First-principles data

When AuBiPb3S5 (space group #160) is calculated with rev-vdW-DF2, the mean atomic volume is 27.7 Å3/atom.
When Ag3SbS4 (space group #62) (no spin) is calculated with r2SCAN+rVV10, the mean atomic volume is 22.8 Å3/atom.
We ran r²SCAN on Y6Al2N (space group Fm-3m) and found that its mean atomic volume is 24.6 Å3/atom.
We ran r2SCAN+rVV10 on Ga2InFe (space group #14) and found that its mean atomic volume is 17.0 Å3/atom.
We ran HSE06 on AlAuLi2Sb2 (space group #122) and found that its mean atomic volume is 21.8 Å3/atom.
We ran r²SCAN on PtOsRe8 (space group #6) and found that its mean atomic volume is 14.6 Å3/atom.
We ran HSE06 on ZrThPb2O6 (space group #51) and found that its mean atomic volume is 16.4 Å3/atom.
We ran r2SCAN+U on V2Ti2CrO8 (space group #1) and found that its mean atomic volume is 10.4 Å3/atom.
We ran r2SCAN+rVV10 on SnBi8Se (space group R-3m) and found that its mean atomic volume is 32.2 Å3/atom.
We ran HSE06+D3 on Ag2BeGeTe4 (space group I-4) and found that its mean atomic volume is 27.1 Å3/atom.
When Ta3AgO8 (space group #2) is calculated with PBEsol, the mean atomic volume is 14.0 Å3/atom.
When AuMgSeI (space group #26) is calculated with HSEsol, the mean atomic volume is 31.8 Å3/atom.
We ran HSE06+D3 on ZnMgP2S6 (space group #163) and found that its mean atomic volume is 19.2 Å3/atom.
When WMn6O12 (space group #148) is calculated with r²SCAN, the mean atomic volume is 10.3 Å3/atom.
We ran r²SCAN on V2Cu3Ag3Te8 (space group #160) and found that its mean atomic volume is 28.9 Å3/atom.
We ran r2SCAN+rVV10 on CuSmAsO (space group #129) and found that its mean atomic volume is 16.6 Å3/atom.
We ran r2SCAN+rVV10 on NbNaSe2 (space group #194) and found that its mean atomic volume is 20.1 Å3/atom. Measurements on NbNaSe2 (P63/mmc) find a volume of 20.10 Å³/atom (diffraction).
We ran HSE06 on NbSrBaLi3N4 (space group #9) and found that its mean atomic volume is 14.9 Å3/atom.
We ran r²SCAN on Ac3Sb2S2 (space group #199) and found that its mean atomic volume is 30.9 Å3/atom.
When Bi3Al2GaInAs (space group #8) is calculated with r²SCAN, the mean atomic volume is 31.0 Å3/atom.
We ran r²SCAN on Sc4Ge2O4Te (space group I4/mmm) and found that its mean atomic volume is 15.9 Å3/atom.
We ran r2SCAN+rVV10 on SnCs5As3 (space group #62) and found that its mean atomic volume is 40.5 Å3/atom.
When pentavanadium trisilicide (space group #140) is calculated with r²SCAN, the mean atomic volume is 13.0 Å3/atom. Measurements on it find a volume of 13.21 Å³/atom (diffraction).
When Cr2Sr3O5 (space group #71) is calculated with r²SCAN, the mean atomic volume is 14.3 Å3/atom.
We ran r²SCAN on Y2Te3S2 (space group Cmcm) and found that its mean atomic volume is 26.5 Å3/atom.
When ZrMg2Dy4GeO12 (space group #2) is calculated with r²SCAN, the mean atomic volume is 11.6 Å3/atom.
When YZrTiN3 (space group P3m1) is calculated with PBEsol, the mean atomic volume is 11.6 Å3/atom.
When Ni4CaO8 (space group #11) is calculated with r2SCAN+U, the mean atomic volume is 10.2 Å3/atom.
We ran r2SCAN+U+rVV10 on Zr2MnCl6 (space group #164) and found that its mean atomic volume is 21.7 Å3/atom.
When zirconium vanadate (space group #205) is calculated with r²SCAN, the mean atomic volume is 17.7 Å3/atom.
When γ-silver iodide is calculated with r2SCAN+rVV10, the mean atomic volume is 34.6 Å3/atom. Experimentally, it has a volume of 34.31 Å³/atom (diffraction).
When CrBe23O24 (space group #156) is calculated with r2SCAN+U, the mean atomic volume is 7.1 Å3/atom.